Relaxed structures from a DFT study of Mo on Al's site in AlAs (F-43m)

They can include metastable forms and reference structures, such as a clean host or a free molecule. Learned potentials proposed many of the starting structures, and made any amorphous part.

A periodic cell (Al26As27Mo, charge -3), relaxed in DD-RSH-CAM:
54
Lattice="-8.5181 0 8.5181 0 8.5181 8.5181 -8.5181 8.5181 0" pbc="T T T"
Al -2.855 2.838 0.022
As -7.103 7.087 4.226
As -9.942 9.929 4.245
As -4.263 4.248 4.255
Al -8.488 2.84 5.66
Al -5.699 5.67 5.681
Al -2.833 8.413 5.682
Al -8.512 8.503 5.659
Al -11.357 11.332 5.684
As -7.076 4.237 7.109
As -4.263 7.044 7.117
As -9.932 7.087 7.106
As -12.8 9.928 7.096
As -7.089 9.927 7.099
As -9.944 12.774 7.092
Al -8.511 5.645 8.527
Al -11.38 8.505 8.524
Al -5.663 8.495 8.523
Al -8.515 11.362 8.521
Al -14.234 11.292 8.593
Al -11.3 14.209 8.583
As -9.822 15.699 9.813
As -12.816 7.09 9.931
As -15.697 9.82 9.865
As -9.938 9.927 9.947
As -12.77 12.755 9.937
As -7.096 12.787 9.943
As -9.93 4.235 9.961
As -7.084 7.075 9.951
As -4.244 9.914 9.957
Al -11.361 5.672 11.334
Al -14.244 8.562 11.317
Al -16.965 11.292 11.327
Al -5.686 11.327 11.349
Al -8.577 14.235 11.294
Al -11.293 16.948 11.312
Al -8.513 8.495 11.372
Al -11.363 11.343 11.398
Al -14.173 14.157 11.38
As -9.92 7.043 12.768
As -12.78 9.884 12.773
As -7.078 9.915 12.787
As -15.614 12.755 12.781
As -9.917 12.797 12.767
As -12.771 15.625 12.787
Al -14.159 11.342 14.19
Al -16.973 14.206 14.247
Al -11.359 14.161 14.199
Al -14.252 16.948 14.26
As -10.182 10.125 15.36
As -12.792 12.797 15.642
As -15.756 15.699 15.727
Mo -8.753 8.767 16.808
Al -14.271 14.238 16.976

A periodic cell (Al26As27Mo, charge -3, net moment 4 μB), relaxed in DD-RSH-CAM with forces of up to 0.13 eV/Å left:
54
Lattice="-8.5181 0 8.5181 0 8.5181 8.5181 -8.5181 8.5181 0" pbc="T T T"
As -7.108 7.09 4.243
As -9.944 9.928 4.249
As -4.267 4.253 4.251
Al -5.702 5.664 5.681
Al -8.516 8.501 5.671
Al -2.863 8.514 5.653
Al -11.357 11.337 5.679
As -7.105 4.239 7.091
As -9.941 7.088 7.098
As -4.26 7.087 7.089
As -12.79 9.929 7.091
As -7.095 9.943 7.085
As -9.944 12.778 7.094
Mo -8.578 0.122 8.477
Al -8.518 5.649 8.516
Al -11.367 8.502 8.519
Al -5.683 8.502 8.507
Al -14.218 11.328 8.546
Al -8.52 11.347 8.516
Al -11.346 14.195 8.543
As -9.944 4.238 9.933
As -12.794 7.089 9.928
As -7.105 7.096 9.931
As -9.951 9.941 9.942
As -4.256 9.926 9.932
As -12.788 12.776 9.92
As -7.103 12.782 9.933
As -15.553 9.98 10.004
As -9.962 15.577 9.951
Al -11.354 5.664 11.338
Al -14.216 8.523 11.342
Al -17.007 11.327 11.341
Al -5.693 11.334 11.343
Al -8.556 14.196 11.332
Al -11.343 16.989 11.335
Al -8.526 8.502 11.358
Al -11.376 11.355 11.368
Al -14.204 14.17 11.353
As -9.946 7.086 12.777
As -12.797 9.922 12.757
As -7.101 9.929 12.779
As -15.634 12.78 12.767
As -9.93 12.78 12.773
As -12.783 15.607 12.773
Al -8.546 11.333 14.194
Al -14.191 11.357 14.176
Al -17.009 14.197 14.211
Al -11.365 14.164 14.193
Al -14.223 16.988 14.21
As -10.069 10.018 15.478
As -12.785 12.778 15.628
As -15.614 15.589 15.598
Al -11.353 11.33 17.006
Al -14.229 14.199 16.995

A periodic cell (Al26As27Mo, charge -2, net moment 3 μB), relaxed in DD-RSH-CAM:
54
Lattice="-8.5181 0 8.5181 0 8.5181 8.5181 -8.5181 8.5181 0" pbc="T T T"
As -7.104 7.089 4.239
As -9.933 9.936 4.234
As -4.259 4.253 4.259
Al -8.536 2.86 5.679
Al -5.677 5.689 5.681
Al -8.514 8.514 5.662
Al -11.367 11.314 5.672
Al -8.508 14.169 5.703
As -7.095 4.278 7.097
As -9.944 7.113 7.093
As -4.235 7.091 7.106
As -12.81 9.933 7.102
As -7.083 9.937 7.087
As -9.945 12.74 7.09
Mo -8.519 0.135 8.518
Al -11.348 2.856 8.497
Al -5.686 2.854 8.54
Al -8.518 5.689 8.518
Al -11.377 8.514 8.522
Al -5.658 8.515 8.518
Al -8.515 11.338 8.52
Al -11.324 14.171 8.53
Al -5.712 14.172 8.504
As -9.939 4.279 9.941
As -12.803 7.091 9.931
As -7.09 7.111 9.943
As -4.225 9.935 9.935
As -7.089 12.745 9.947
As -12.776 12.797 9.938
As -9.87 15.554 9.879
As -9.951 9.936 9.95
As -15.535 10.032 10.032
Al -8.529 14.169 11.333
Al -11.291 16.978 11.299
Al -8.5 2.86 11.359
Al -11.359 5.69 11.356
Al -14.205 8.531 11.355
Al -8.519 8.515 11.374
Al -5.669 11.315 11.365
Al -11.37 11.364 11.374
Al -14.184 14.2 11.368
As -9.93 7.089 12.794
As -12.775 9.92 12.779
As -7.102 9.937 12.804
As -15.612 12.8 12.776
As -9.941 12.799 12.779
As -12.775 15.662 12.779
Al -11.346 8.529 14.202
Al -14.181 11.364 14.183
Al -11.366 14.198 14.189
Al -14.263 16.977 14.256
As -10.021 10.036 15.521
As -12.777 12.797 15.617
As -15.686 15.554 15.675

A periodic cell (Al26As27Mo, charge -2, net moment 5 μB), relaxed in DD-RSH-CAM:
54
Lattice="-8.5181 0 8.5181 0 8.5181 8.5181 -8.5181 8.5181 0" pbc="T T T"
As -7.101 7.097 4.246
As -4.259 4.268 4.259
As -9.939 9.941 4.253
Al -5.689 5.684 5.688
Al -8.516 8.515 5.669
Al -11.352 11.355 5.685
As -7.099 4.248 7.098
As -9.939 7.098 7.098
As -4.247 7.096 7.1
As -12.786 9.941 7.096
As -7.097 9.943 7.098
As -9.938 12.792 7.098
Mo -8.513 0.051 8.523
Al -8.518 5.665 8.518
Al -11.368 8.516 8.52
Al -5.667 8.515 8.517
Al -14.21 11.343 8.549
Al -8.518 11.37 8.518
Al -11.342 14.206 8.552
As -9.937 4.248 9.938
As -12.79 7.097 9.935
As -7.098 7.099 9.938
As -9.939 9.943 9.938
As -4.251 9.94 9.941
As -12.779 12.779 9.925
As -7.099 12.794 9.937
As -15.538 10.002 10.018
As -9.973 15.573 9.976
Al -11.348 5.684 11.347
Al -17.005 11.343 11.347
Al -8.552 14.206 11.344
Al -11.341 17.003 11.344
Al -14.201 8.544 11.354
Al -8.52 8.515 11.368
Al -11.367 11.365 11.371
Al -5.685 11.356 11.351
Al -14.191 14.182 11.364
As -9.936 7.096 12.789
As -12.775 9.929 12.779
As -7.096 9.941 12.783
As -15.628 12.779 12.775
As -9.924 12.777 12.782
As -12.777 15.625 12.777
Al -11.349 8.545 14.204
Al -8.549 11.339 14.21
Al -14.183 11.365 14.187
Al -17.002 14.206 14.211
Al -11.362 14.179 14.191
Al -14.212 17.003 14.21
As -10.011 9.998 15.541
As -12.772 12.777 15.631
As -15.58 15.573 15.579
Al -11.341 11.339 17.005
Al -14.211 14.206 17.002

A periodic cell (Al26As27Mo, charge -1, net moment 2 μB), relaxed in DD-RSH-CAM:
54
Lattice="-8.5181 0 8.5181 0 8.5181 8.5181 -8.5181 8.5181 0" pbc="T T T"
Al -2.831 5.662 2.832
Al -5.643 8.497 2.876
Al -8.498 11.343 2.85
As -9.94 9.931 4.25
As -4.258 4.248 4.261
As -7.1 7.086 4.264
Al -2.87 8.495 5.648
Al -5.685 5.663 5.69
Al -8.516 8.515 5.676
Al -11.35 11.342 5.683
As -7.1 4.233 7.103
As -9.938 7.095 7.101
As -4.259 7.082 7.106
As -12.786 9.934 7.092
As -7.093 9.942 7.098
As -9.938 12.781 7.096
Mo -8.528 0.201 8.504
Al -8.518 5.66 8.518
Al -11.364 8.517 8.519
Al -5.67 8.514 8.52
Al -14.19 11.336 8.543
Al -2.855 11.346 8.496
Al -8.515 11.365 8.52
Al -11.321 14.212 8.541
Al -5.709 14.211 8.501
As -9.936 4.234 9.934
As -12.774 7.084 9.934
As -7.097 7.093 9.937
As -9.94 9.943 9.941
As -4.248 9.931 9.947
As -12.774 12.79 9.93
As -7.096 12.781 9.945
As -9.856 15.648 9.864
As -15.527 9.934 10.041
Al -8.535 14.216 11.33
Al -11.313 16.988 11.32
Al -8.517 8.514 11.362
Al -5.682 11.341 11.356
Al -11.362 11.366 11.365
Al -14.187 14.196 11.366
As -9.933 7.084 12.774
As -12.774 9.94 12.78
As -7.093 9.931 12.787
As -15.621 12.793 12.782
As -9.933 12.798 12.769
As -12.778 15.648 12.778
Al -14.188 11.366 14.193
Al -8.537 11.35 14.178
Al -17.017 14.214 14.228
Al -11.364 14.198 14.188
Al -14.238 16.99 14.239
As -10.048 9.972 15.496
As -12.781 12.797 15.622
As -15.69 15.643 15.695

A periodic cell (Al26As27Mo, charge -1, net moment 4 μB), relaxed in DD-RSH-CAM:
54
Lattice="-8.5181 0 8.5181 0 8.5181 8.5181 -8.5181 8.5181 0" pbc="T T T"
As -7.096 7.098 4.248
As -9.928 9.94 4.245
As -4.259 4.26 4.259
Al -5.679 5.685 5.682
Al -8.512 8.515 5.67
Al -11.364 11.335 5.675
Al -8.516 14.185 5.681
As -7.097 4.264 7.098
As -9.937 7.107 7.099
As -4.243 7.1 7.096
As -12.796 9.939 7.109
As -7.095 9.939 7.097
As -9.946 12.763 7.089
Mo -8.515 0.024 8.52
Al -8.517 5.678 8.519
Al -11.368 8.514 8.524
Al -5.666 8.515 8.514
Al -14.203 11.369 8.547
Al -8.517 11.357 8.519
Al -11.349 14.187 8.521
Al -5.687 14.188 8.513
As -9.938 4.264 9.939
As -12.794 7.1 9.94
As -7.097 7.107 9.938
As -9.94 9.939 9.94
As -4.24 9.941 9.928
As -12.773 12.787 9.936
As -7.09 12.765 9.946
As -9.938 15.55 9.945
As -15.556 10.005 10.007
Al -11.331 17.018 11.334
Al -11.357 5.686 11.354
Al -14.204 8.542 11.355
Al -8.521 8.515 11.368
Al -5.672 11.336 11.362
Al -17.01 11.372 11.356
Al -11.365 11.357 11.369
Al -14.194 14.195 11.359
Al -8.521 14.185 11.355
As -9.94 7.099 12.787
As -12.775 9.927 12.779
As -7.107 9.942 12.792
As -15.617 12.787 12.78
As -9.937 12.787 12.775
As -12.776 15.633 12.778
Al -11.346 8.542 14.203
Al -14.186 11.357 14.188
Al -8.544 11.372 14.2
Al -11.358 14.194 14.197
Al -14.223 17.017 14.22
As -9.996 10.006 15.55
As -12.78 12.786 15.619
As -15.617 15.55 15.608
Al -11.349 11.37 17.007

A periodic cell (Al26As27Mo, net moment 1 μB), relaxed in DD-RSH-CAM with forces of up to 0.13 eV/Å left:
54
Lattice="-8.5181 0 8.5181 0 8.5181 8.5181 -8.5181 8.5181 0" pbc="T T T"
Al -2.844 0.02 2.838
Al -0.013 2.845 2.834
Al -8.511 5.678 2.841
As -7.099 7.113 4.25
As -4.264 4.268 4.258
As -9.936 9.945 4.259
Al -5.685 0.016 5.674
Al -8.519 2.841 5.68
Al -2.838 2.845 5.676
Al -11.356 5.68 5.675
Al -5.684 5.692 5.675
Al -8.517 8.521 5.678
As -7.1 4.272 7.09
As -9.943 7.107 7.095
As -4.261 7.113 7.089
As -12.778 9.949 7.092
As -7.098 9.948 7.096
As -9.939 12.787 7.096
Al -11.345 2.837 8.515
Al -5.691 2.839 8.509
Al -14.18 5.669 8.516
Al -8.52 5.684 8.514
Al -2.859 5.672 8.508
Al -11.363 8.524 8.515
Al -5.679 8.522 8.517
Al -8.52 11.362 8.516
Mo -8.526 17.007 8.525
As -9.943 4.275 9.937
As -12.778 7.107 9.938
As -7.101 7.107 9.936
As -15.624 9.942 9.939
As -9.942 9.947 9.935
As -4.263 9.952 9.932
As -12.792 12.776 9.929
As -7.098 12.786 9.933
As -9.962 15.606 9.941
Al -11.359 5.689 11.36
Al -5.683 5.684 11.356
Al -14.191 8.531 11.357
Al -8.522 8.523 11.357
Al -11.361 11.364 11.352
Al -5.683 11.361 11.355
As -9.943 7.113 12.779
As -7.105 9.95 12.773
As -12.782 9.955 12.772
As -15.624 12.779 12.772
As -9.935 12.78 12.774
As -12.778 15.634 12.776
Al -8.525 5.684 14.19
Al -11.365 8.537 14.188
Al -14.196 11.365 14.197
As -9.935 9.937 15.612
As -12.763 12.774 15.618
As -15.603 15.613 15.621

A periodic cell (Al26As27Mo, net moment 3 μB), relaxed in DD-RSH-CAM:
54
Lattice="-8.5181 0 8.5181 0 8.5181 8.5181 -8.5181 8.5181 0" pbc="T T T"
Al -2.848 0.025 2.843
Al -5.681 2.847 2.836
Al -8.508 5.687 2.85
Al -8.511 11.349 2.842
Al -5.642 8.502 2.874
As -4.264 4.273 4.256
As -7.093 7.103 4.27
As -9.941 9.949 4.265
Al -2.88 8.511 5.637
Al -5.675 0.023 5.67
Al -2.841 2.855 5.678
Al -11.356 5.676 5.679
Al -5.694 5.668 5.692
Al -8.518 8.523 5.68
As -7.114 4.24 7.104
As -9.943 7.106 7.095
As -4.273 7.107 7.09
As -12.773 9.95 7.094
As -7.101 9.954 7.095
As -9.94 12.796 7.095
Mo -8.53 0.059 8.508
Al -14.186 5.688 8.53
Al -8.52 5.681 8.513
Al -2.85 5.692 8.506
Al -11.358 8.525 8.518
Al -5.686 8.524 8.513
Al -14.198 11.347 8.524
Al -8.519 11.372 8.515
As -9.929 4.243 9.923
As -12.763 7.101 9.943
As -7.101 7.105 9.935
As -4.266 9.949 9.93
As -9.939 9.953 9.934
As -12.78 12.786 9.932
As -7.098 12.792 9.938
As -15.542 9.917 10.016
As -9.947 15.61 9.96
Al -11.342 5.667 11.346
Al -5.685 5.68 11.354
Al -8.521 8.525 11.351
Al -11.362 11.362 11.358
As -9.943 7.107 12.764
As -7.104 9.95 12.771
As -12.782 9.951 12.773
As -15.622 12.784 12.777
As -9.938 12.789 12.768
As -12.778 15.623 12.775
Al -8.527 5.692 14.186
Al -14.194 11.364 14.194
Al -8.54 11.356 14.182
As -10.034 9.951 15.514
As -12.782 12.789 15.62
As -15.597 15.612 15.609
Al -11.366 11.353 17.018

A periodic cell (Al26As27Mo, charge +1, net moment 2 μB), relaxed in HSE06:
54
Lattice="-8.5181 0 8.5181 0 8.5181 8.5181 -8.5181 8.5181 0" pbc="T T T"
Al -2.842 2.847 0.037
Al -5.644 5.65 0.03
Al -0.038 2.851 2.843
Al -2.86 0.051 2.857
Al -8.493 5.649 2.875
Al -2.85 5.682 2.851
Al -5.663 8.514 2.855
As -4.258 4.25 4.259
As -7.097 7.109 4.262
As -9.933 9.942 4.274
Al -0.032 5.652 5.645
Al -5.66 0.051 5.66
Al -8.487 2.847 5.679
Al -11.352 5.682 5.685
Al -5.67 5.68 5.666
Al -8.518 8.511 5.688
Al -2.851 8.513 5.67
Al -11.352 11.362 5.683
Al -5.684 11.351 5.684
As -7.094 4.284 7.09
As -9.937 7.096 7.1
As -4.267 7.108 7.092
As -12.761 9.943 7.103
As -7.097 9.936 7.097
As -9.93 12.777 7.107
Al -5.675 2.852 8.479
Al -8.518 5.682 8.519
Al -2.875 5.652 8.485
Al -11.349 8.511 8.519
Al -5.688 8.512 8.519
Al -8.518 11.341 8.519
Mo -8.51 16.957 8.527
As -9.946 4.284 9.944
As -12.773 7.109 9.942
As -7.099 7.097 9.937
As -15.629 9.947 9.923
As -9.94 9.936 9.939
As -4.278 9.945 9.934
As -12.79 12.766 9.943
As -7.108 12.779 9.93
As -9.976 15.587 9.969
Al -8.518 8.512 11.348
Al -5.685 5.682 11.353
Al -11.352 11.351 11.354
Al -5.686 11.364 11.354
As -9.943 7.111 12.773
As -7.106 9.944 12.763
As -12.775 9.957 12.78
As -15.613 12.766 12.765
As -9.944 12.764 12.793
As -12.777 15.624 12.777
As -9.918 9.936 15.64
As -12.763 12.764 15.612
As -15.583 15.588 15.583

A periodic cell (Al26As27Mo, charge +1, net moment 2 μB), relaxed in DD-RSH-CAM:
54
Lattice="-8.5181 0 8.5181 0 8.5181 8.5181 -8.5181 8.5181 0" pbc="T T T"
Al -2.84 2.846 0.036
Al -5.643 5.65 0.029
Al -0.037 2.851 2.842
Al -2.86 0.053 2.857
Al -8.494 5.649 2.876
Al -2.851 5.682 2.851
Al -5.664 8.516 2.855
As -4.258 4.25 4.259
As -7.096 7.11 4.261
As -9.933 9.942 4.274
Al -0.032 5.652 5.644
Al -5.661 0.053 5.66
Al -8.487 2.846 5.68
Al -11.352 5.682 5.685
Al -5.669 5.681 5.665
Al -8.518 8.511 5.688
Al -2.85 8.515 5.671
Al -11.351 11.362 5.684
Al -5.684 11.351 5.684
As -7.093 4.285 7.09
As -9.937 7.096 7.1
As -4.267 7.109 7.092
As -12.761 9.943 7.103
As -7.097 9.936 7.097
As -9.929 12.778 7.108
Al -5.676 2.851 8.479
Al -8.518 5.681 8.519
Al -2.876 5.652 8.485
Al -11.349 8.511 8.519
Al -5.687 8.511 8.519
Al -8.518 11.341 8.519
Mo -8.509 16.953 8.528
As -9.947 4.285 9.944
As -12.774 7.11 9.942
As -7.099 7.097 9.937
As -15.629 9.948 9.923
As -9.94 9.936 9.939
As -4.279 9.946 9.934
As -12.791 12.765 9.944
As -7.109 12.78 9.93
As -9.978 15.585 9.971
Al -8.518 8.511 11.348
Al -5.685 5.682 11.353
Al -11.352 11.35 11.354
Al -5.686 11.364 11.354
As -9.943 7.111 12.773
As -7.106 9.944 12.762
As -12.775 9.958 12.781
As -15.613 12.765 12.764
As -9.945 12.763 12.794
As -12.777 15.625 12.777
As -9.918 9.936 15.641
As -12.762 12.763 15.611
As -15.581 15.586 15.58
